{"formula": "monoclinic MoNa₃N₃", "sg": "Cc", "xc": "r2SCAN", "remark": "without LO-TO splitting", "highest phonon wavenumber at q = 0 (without LO–TO splitting) [cm⁻¹]": 954}
{"formula": "rhombohedral Al₂Sr₃O₆", "sg": "R3̄", "xc": "PBE0", "remark": "without LO-TO splitting", "highest phonon wavenumber at q = 0 (without LO–TO splitting) [cm⁻¹]": 908}
{"formula": "K2CdSiO4", "sg": "Pca21", "xc": "r2SCAN", "remark": "without LO-TO splitting", "highest phonon wavenumber at q = 0 (without LO–TO splitting) [cm⁻¹]": 958}
{"formula": "cubic Nb₂Hg₂O₇", "sg": "Fd3̄m", "xc": "r2SCAN", "remark": "without LO-TO splitting", "highest phonon wavenumber at q = 0 (without LO–TO splitting) [cm⁻¹]": 872}
{"formula": "rhombohedral MoCa₃O₆", "sg": "R3̄", "xc": "r2SCANh", "remark": "without LO-TO splitting", "highest phonon wavenumber at q = 0 (without LO–TO splitting) [cm⁻¹]": 796}
{"formula": "triclinic Hf₁₅BaO₃₁", "sg": "P1", "xc": "PBE0", "remark": "without LO-TO splitting", "highest phonon wavenumber at q = 0 (without LO–TO splitting) [cm⁻¹]": 803}
{"formula": "inverse trirutile WCr₂O₆", "sg": "P4₂/mnm", "xc": "r2SCAN+U", "remark": "without LO-TO splitting", "highest phonon wavenumber at q = 0 (without LO–TO splitting) [cm⁻¹]": 861}
{"formula": "trigonal AlCo₂Na₃O₆", "sg": "P3̄m1", "xc": "r2SCAN+U", "remark": "without LO-TO splitting", "highest phonon wavenumber at q = 0 (without LO–TO splitting) [cm⁻¹]": 778}
{"formula": "Cd5OS4", "sg": "I-4", "xc": "r2SCAN+rVV10", "remark": "without LO-TO splitting", "highest phonon wavenumber at q = 0 (without LO–TO splitting) [cm⁻¹]": 410}
{"formula": "B1 ZnO", "xc": "B3LYP", "remark": "without LO-TO splitting", "highest phonon wavenumber at q = 0 (without LO–TO splitting) [cm⁻¹]": 199, "experimental value": "ZnO (P63mc): highest zone-centre phonon = 551.7 cm⁻¹ (single crystal, 10 K, inelastic neutron scattering)"}
{"formula": "monoclinic BiSrO₃", "xc": "HSE06", "remark": "without LO-TO splitting", "highest phonon wavenumber at q = 0 (without LO–TO splitting) [cm⁻¹]": 588}
{"formula": "monoclinic BaGe₂O₅", "sg": "P2₁/c", "xc": "r2SCANh", "remark": "without LO-TO splitting", "highest phonon wavenumber at q = 0 (without LO–TO splitting) [cm⁻¹]": 876}
{"formula": "orthorhombic SrScO₄B", "sg": "Pnma", "xc": "r2SCAN", "remark": "without LO-TO splitting", "highest phonon wavenumber at q = 0 (without LO–TO splitting) [cm⁻¹]": 1376}
{"formula": "monoclinic Sn₂Al₂O₇", "sg": "C2/c", "xc": "HSE06", "remark": "without LO-TO splitting", "highest phonon wavenumber at q = 0 (without LO–TO splitting) [cm⁻¹]": 887}
{"formula": "ZrPtSn", "sg": "F-43m", "xc": "HSEsol", "remark": "without LO-TO splitting", "highest phonon wavenumber at q = 0 (without LO–TO splitting) [cm⁻¹]": 201}
{"formula": "scheelite-type LaAsO₄", "xc": "r2SCANh", "remark": "without LO-TO splitting", "highest phonon wavenumber at q = 0 (without LO–TO splitting) [cm⁻¹]": 850}